SnCdPAs [R3m, #160] was studied in optB88-vdW, where its volume equals 28.7 Å³ per atom.

Within MACE-MPA-0 (machine-learned potential), Mg₂GeSiN₄ [Pc, #7] is found to have a volume of 11.5 Å³ per atom.

Within MACE-MPA-0 (machine-learned potential), Zn₂MgHgS₂Se₂ [Ima2, #46] is found to have a volume of 24.4 Å³ per atom.

Within PET-OMAD-S (machine-learned potential), c-Si is found to have a volume of 20.1 Å³ per atom. In the lab, it shows a volume of 20.02 Å³/atom (diffraction).